Computed values

At the rVV10 level, C2H7N3S2 (P-1) (at 2 GPa) (remark: doubtful: the cell isn't fully relaxed) shows a volume of 9.1 Å³/atom. According to r2SCAN+rVV10, the V-Fe-Pt compound V2FePt9 (P4/mmm, #123) (remark: doubtful: it includes the strain energy of another functional's geometry) has a ΔEf of -0.45 eV/atom. According to GGA-PBEsol, Mn2GeAl (P4/mmm) has a magnetic moment of 0.63 μ_B/atom. At the revTPSS level, SrHgAs (P-6m2) shows a volume of 27.2 Å³/atom. At the HSE level, PbTi2SnO6 (Fm-3m) (at 2 GPa) shows a theoretical Eg of 2.23 eV. According to PET-OMat-S (machine-learned potential), Cu2ZnHfS4 (I-4) has a ΔEf of -0.80 eV/atom. At the MACE-MPA-0 (machine-learned potential) level, the zirconium cobalt nickel antimonide Zr2CoNiSb2 (P-4m2, #115) shows a ΔEf of -0.75 eV/atom. At the rVV10 level, 1T-VSe2 (P-3m1, #164) (P = 0.5 GPa) shows a B0 of 41 GPa. When VSe2 (1T trigonal, P-3m1) is measured, the bulk modulus is 46.5 GPa (300 K, high-pressure powder x-ray diffraction). According to mBEEF, Ag2HgGeSe4 (Pmn21) (remark: doubtful: so small a gap may close between the k-points) has a threshold energy for strong absorption (10 per micrometer) of 1.803 eV, an optical reflectance for 589 nm light of 28.56 %, a refractive index n (λ = 589 nm) of 3.163, an Im(ñ) at 589 nm of 0.617, a refractive index n (λ = 193 nm) of 2.107 and an Im(ñ) at 193 nm of 1.662. According to LDA, NbPt2SSe5 (P3m1) has an electronic density of states near the Fermi level (within about 0.2 eV) of 0.310 states/eV per atom. According to MACE-MPA-0 (machine-learned potential), KLaSiSe2S2 (P21) (remark: without LO-TO splitting) has an ω_max(Γ) of 499 cm^-1. According to HSEsol, ordered K0.5Na0.5Sr0.5Ca0.5I3 (R3, #146) (-1% [11-20] uniaxial strain) has a theoretical direct gap Eg,dir of 4.932 eV.